Simulation summary

Formula & Symmetry & System & Method & Computed smallest direct gap [eV] & lab value \\
\hline
1T-HfSe2 & - & - & hybrid DFT (HSE06) & 2.130 & smallest direct gap = 2.02 eV (1T, reflectivity) \\
SiO2 & - & (100) film, about 13 Å thick, with S for the outermost O & HSE06@PBE & 2.534 & - \\
Al4N3F3 & C2 & - & DFT (PBEsol) & 3.142 & - \\
TiO2(10-11) slab & P6_222, hexagonal & 7.8-Å-thick slab & hybrid DFT (HSE06) & 5.230 & bulk TiO2 (anatase, I41/amd): smallest direct gap = 3.5 eV \\
WCr2Si6 & C222 & - & hybrid DFT (HSE06) & 1.365 & - \\
skippenite (Bi2Se2Te) & R-3m & - & PBE+D3(BJ) & 0.535 & Bi2Se2Te (alloy, R-3m): band gap = 0.25 eV (ARPES at 10-80 K) \\
In3As2Sb(100) slab & I-4m2, tetragonal & 6.6-Å-thick slab & PW91 & 0.801 & - \\
MoSSe & P-3m1, trigonal & two-dimensional crystal, 3 monolayers & DFT (PBEsol) & 1.636 & - \\
MgZn3O4(010) slab & Cm, monoclinic & 4.9-Å-thick slab & PBE+D3(BJ) & 1.914 & Mg0.25Zn0.75O (alloy, wurtzite, P63mc): band gap = 3.8 eV (film, 300 K, optical absorption) \\
Pb3SnO4 & Pm, monoclinic & two-dimensional crystal, 2 monolayers & DFT-LDA & 1.657 & - \\
MgZnO2 & P3m1, trigonal & - & HSE06@PBE & 3.598 & MgZnO2 (alloy, P63mc): band gap = 4.5 eV (film) \\
β-Ge3N4 & P63/m & (0001) surface, 4.6 Å film & HSE06@PBE & 1.598 & - \\
Cs2PtC2 & P-3m1 & (11-20) surface, 11.5 Å film & DFT (r2SCAN) & 1.217 & - \\
monoclinic GaAlO3 & - & - & DFT (PBEsol) & 2.908 & GaAlO3 (alloy, R-3c): band gap = 6.45 eV (film, XPS energy-loss onset) \\
Sr3P4 & Fdd2 & - & HSE06@PBE & 1.703 & - \\
InGaAlAs3 & Imm2, orthorhombic & - & PBE+D3 & 0.274 & - \\
K4ZnP2(11-20) slab & R-3m, rhombohedral & 14.2-Å-thick slab & PBE+D3 & 0.422 & - \\
beta-TaNO(001) slab & P2_1/c, monoclinic & 5.1-Å-thick slab & PBE0@PBE & 3.976 & bulk TaNO (P21/c): smallest direct gap = 2.67 eV (powder, optical) \\
TiPBr & P3m1, trigonal & - & hybrid DFT (HSE06) & 2.077 & - \\
Al5P3Sb2 & I-4m2, tetragonal & - & HSE06+D3(BJ) & 1.605 & - \\
alpha-quartz-type CO2(0001) slab & - & 7.7-Å-thick slab & HSE06@PBE & 7.753 & - \\
Ga3AlN4(010) slab & Cm, monoclinic & 8.0-Å-thick slab & DFT (r2SCAN) & 2.290 & Ga3AlN4 (alloy, P63mc): band gap = 3.95 eV (film, 106 nm, 300 K, spectroscopic ellipsometry) \\
GaBP2(11-20) slab & P3m1, trigonal & 7.0-Å-thick slab & DFT (PBEsol) & 1.130 & - \\
Na2PS3 & C2/m & (110) surface, 11.1 Å film & HSE06@PBE & 4.316 & - \\